Calculated properties

We ran DFT (r2SCAN) on the Au$_{\mathrm{Hg}}$ defect in YHg$_{3}$ (P6$_{3}$/mmc) (1 of 18 replaced) and found that its electronic DOS in a window of about ±0.4 eV centered on the Fermi energy is 0.497 states/eV per atom.
In experiments on bulk AsP (alloy, Cmce), the band gap is 0.23 eV (FTIR absorption). We ran HISS on an ultrathin sheet of AsP (P3m1) (1 monolayer) and found that its computed smallest direct gap is 3.232 eV.
We ran DFT (LDA) on Nb$_{4}$Fe$_{2}$NiPtSn$_{4}$ (I$\bar{4}$) and found that its enthalpy of mixing ΔH$_{mix}$ from the I$\bar{4}$2d end members Nb$_{2}$FePtSn$_{2}$ and Nb$_{2}$FeNiSn$_{2}$ is 7.464 meV/atom.
When CoPd3 (P63/mmc) is calculated with r²SCAN-L, the computed band gap is 0.00 eV.
When the C$_{\mathrm{O}}$ defect (site 1 of 2) in trirutile ZnTa$_{2}$O$_{6}$ (1 of 24 replaced) is calculated with DFT (r2SCAN), the ΔE$_{sub}$ is 8.42 eV.
We ran rev-vdW-DF2 on the Cd$_{\mathrm{Sn}}$ defect (site 2 of 5) in Y$_{2}$Rh$_{3}$Sn$_{5}$ (Cmc2$_{1}$) (5% Cd-doped) and found that its electronic DOS in a window of about ±0.4 eV centered on the Fermi energy is 0.465 states/eV per atom.
When Al$_{2}$SiS (I$\bar{4}$2d) is calculated with MS2, the enthalpy of formation is -0.47 eV/atom.
When the (0001) surface of CrRu3 (P63/mmc) (8.4 Å film) is calculated with WC (remark: doubtful: it includes the strain energy of another functional's geometry), the surface energy is 2.86 J/m2.
When Cd5ZnS5Te (Cm) is calculated with DFT (r2SCAN), the enthalpy of formation is -0.78 eV/atom.
When Pb$_{5}$CdSe$_{3}$Te$_{3}$ (P3m1) is calculated with hybrid DFT (HSE06), the a is 4.427 Å and the c lattice constant is 21.69 Å.
We ran DFT (LDA) on MgBeGe$_{2}$P$_{3}$Sb (P1) (remark: doubtful: it includes the strain energy of another functional's geometry) and found that its enthalpy of mixing ΔH$_{mix}$ from the C2 end members Be$_{2}$Ge$_{2}$P$_{3}$Sb and Mg$_{2}$Ge$_{2}$P$_{3}$Sb is 38.94 meV/atom.
We ran DFT (r2SCAN) on the Au$_{\mathrm{Cu}}$[0] defect in RhAuCu$_{4}$ (F$\bar{4}$3m) (periodic cell with 24 atoms) and found that its mean outward NN displacement Δr around the defect is 0.073 Å and its maximum change in position of a host atom is 0.087 Å.
We ran hybrid DFT (HSE06) on the Pd$_{\mathrm{Y}}$[0] defect in Y$_{2}$Pd$_{6}$B (Fm$\bar{3}$m) (periodic cell with 36 atoms) and found that its electronic DOS in a window of about ±0.4 eV centered on the Fermi energy is 0.353 states/eV per atom.
When the (110) surface plane of Hf$_{4}$CoAg (P4/mmm) (6.7 Å thick film) is calculated with mBEEF, the computed band gap is 0.00 eV.
When AlIn$_{3}$B$_{4}$Sb$_{6}$As$_{2}$ (Cm) is calculated with rev-vdW-DF2, the mean atomic volume is 24.1 Å³/atom.
When the (110) surface plane of Zr$_{2}$Ti$_{2}$N$_{3}$ (C2/m) (9.0 Å thick film) is calculated with hybrid DFT (HSE06), the computed band gap is 0.00 eV.
When the Hf$_{\mathrm{Ta}}$ defect in Ta$_{2}$Nb$_{2}$MoP$_{5}$ (P$\bar{6}$m2) (1 of 6 replaced) is calculated with hybrid DFT (HSE06) (remark: doubtful: it includes the strain energy of another functional's geometry), the ΔE$_{sub}$ is -0.36 eV.
When the Si$_{\mathrm{Ga}}$ defect in Sc$_{5}$Ga$_{2}$Te (Fmmm) (1 of 8 replaced) is calculated with DFT-PBEsol, the electronic DOS in a window of about ±0.4 eV centered on the Fermi energy is 1.197 states/eV per atom.
When the (100) surface plane of dittmarite-type KH$_{2}$MnPO$_{5}$ (11.3 Å thick film) is calculated with PBEsol+U (remark: not the ground state), the magnetic moment per atom is 0.50 μB per atom.
We ran mBEEF on the V$_{\mathrm{Ti}}$[0] defect in Hf$_{3}$TiN$_{4}$ (Cmmm) (32-atom simulation cell, with respect to the elemental phases) (remark: doubtful: it includes the strain energy of another functional's geometry) and found that its defect formation energy is 1.31 eV.
We ran hybrid DFT (HSE06) on SnGe$_{7}$Si$_{4}$ (Pm) and found that its computed largest gap near E$_{F}$ is 0.651 eV and its computed energy gap between occupied and unoccupied states is 0.651 eV.
We ran DFT (LDA) on the V$_{\mathrm{Ga}}$[0] defect (site 1 of 4) in In$_{3}$Ga$_{4}$AlSb$_{8}$ (Cm) (periodic cell with 48 atoms) (remark: doubtful: the moment doesn't fit the electron count, so bands are partly filled on this k-mesh) and found that its net magnetic moment of the simulation cell (spin only) is 0.797 Bohr magnetons and its maximum site-projected spin moment is 0.238 Bohr magnetons.
We ran TM on an ultrathin sheet of HfZrS$_{3}$Te (Pm) (2 layers thick) (remark: doubtful) and found that its conduction band minimum below the vacuum level is 4.94 eV.
We ran r²SCAN+SOC on the V$_{\mathrm{Bi}}$[0] defect (next to 3 Au and 3 Cu) in AuCu$_{3}$Sn$_{2}$Bi$_{2}$ (P3m1) (periodic cell with 32 atoms) and found that its electronic DOS in a window of about ±0.4 eV centered on the Fermi energy is 0.388 states/eV per atom.